DFT results

BaAg2P4 [Fddd]
functional: HSE06
remark: without LO-TO splitting
top zone-centre optical mode: 461 1/cm

Ti₂Mo₂C₃ [C2/m, no. 12], +1.5% biaxial strain in the (001) plane
functional: r2SCAN
remark: without LO-TO splitting
top zone-centre optical mode: 720 1/cm

chlorine [I4/m, no. 87]
functional: rVV10
remark: without LO-TO splitting
top zone-centre optical mode: 423 1/cm
lab value: Cl (Cmce): highest zone-centre phonon = 539 cm⁻¹ (Raman spectroscopy)

CaYTeSe [R3m, no. 160]
functional: PET-OMat-S (machine-learned potential)
remark: without LO-TO splitting
top zone-centre optical mode: 187 1/cm